Ta2PdSe6 (Cc) was studied in r2SCAN+rVV10, where its theoretical band-gap energy equals 0.00 eV. Experimentally, Ta2PdSe6 (C2/m) has a band gap of 0 eV (a metal, no gap).

CuZn6AlSe8 (F-43m) was studied in hybrid DFT (HSE06), where its theoretical band-gap energy equals 1.69 eV.

Ba4 Ge3 O10 (C2/c) was studied in DFT (r2SCAN), where its theoretical band-gap energy equals 4.29 eV.

Al2 As1 Mg1 Sb1 Se4 (P3m1) was studied in DFT (r2SCAN), where its theoretical band-gap energy equals 1.61 eV.

Mg1 S2 (Pa-3) was studied in hybrid DFT (HSE06), where its theoretical band-gap energy equals 3.55 eV.

Within DFT (r2SCAN), B3 Ni1 V1 (Cmcm) is found to have a theoretical band-gap energy of 0.00 eV.

Within DFT (r2SCAN), B4 H2 N4 O7 Si4 (Pm) is found to have a theoretical band-gap energy of 5.07 eV.

Be1 P4 Zn1 (P21/c) was studied in hybrid DFT (HSE06), where its theoretical band-gap energy equals 1.85 eV.

Within hybrid DFT (HSE06), Hf2 O19 V6 (I4/m) is found to have a theoretical band-gap energy of 2.99 eV.

Hg1 In1 Li1 S6 Zn3 (C2) was studied in hybrid DFT (HSE06), where its theoretical band-gap energy equals 2.60 eV.

barium oxyapatite (Ba10O(PO4)6) was studied in hybrid DFT (HSE06), where its theoretical band-gap energy equals 3.82 eV.

KGe3P3 (Pbam) was studied in hybrid DFT (HSE06), where its theoretical band-gap energy equals 1.92 eV.

TmRhGa (Pnma) was studied in DFT (r2SCAN) (remark: 4f levels left out), where its theoretical band-gap energy equals 0.00 eV.

Within hybrid DFT (HSE06), potassium cyanamide (C2/m) is found to have a theoretical band-gap energy of 4.61 eV.

Within GW (G0W0 from r2SCAN), Sb2O5 (C2/c) (start: r²SCAN) is found to have a theoretical band-gap energy of 3.40 eV. In experiments on Sb2O5 (phase not stated), the band gap is 3.0 eV (anodic passive film on the metal).

Within DFT (PBEsol), Ag2 Al1 Mg2 O12 V3 (Cc) is found to have a theoretical band-gap energy of 1.98 eV.